r2SCAN meta-GGA predicts that NiV (#123) has a lattice constant a of 2.498 Å, a lattice constant c of 3.710 Å, a density of 7.865 g/cm³, a mean distance to the nearest neighbour of 2.498 Å and a shortest distance between two atoms of 2.498 Å. r2SCAN meta-GGA gives substitutional In on the Bi site (InBi) (9-fold site) in Bi3La7N2 (#139) (substituted fraction x = 1/6) a lattice constant a of 5.078 Å, a lattice constant c of 27.02 Å, a mean distance from the doped site to its 9 nearest neighbours of 3.515 Å and a change in volume per atom of 0.122 %. r2SCAN meta-GGA predicts that substitutional Sn on the Bi site (SnBi) in Pd6BBi2 (#225) (substituted fraction x = 1/8) has a lattice constant a of 8.400 Å, a mean distance from the doped site to its 12 nearest neighbours of 2.900 Å and a change in volume per atom of -0.847 %. Experimentally, U2Ru2Sn (P4/mbm) has a = 7.482 Å (X-ray diffraction). r2SCAN meta-GGA gives U2Ru2Sn (P4/mbm) a lattice constant a of 7.528 Å, a lattice constant c of 3.465 Å, a density of 13.48 g/cm³, a mean distance to the nearest neighbour of 2.746 Å and a shortest distance between two atoms of 2.702 Å.